First-principles data

We ran MS0 on YPdGeSi (Cmcm) (+1.5% biaxial strain in the (010) plane, other dimensions held) and found that its density of states within about 0.2 eV of the Fermi energy is 0.293 states/eV per atom.
In the lab, MgGeO3 (Pbca) shows an optical gap of 5.68 eV (polycrystal, 295 K, diffuse reflectance). When post-perovskite MgGeO3 (Cmcm) is calculated with TM, the theoretical band gap E_g is 2.94 eV.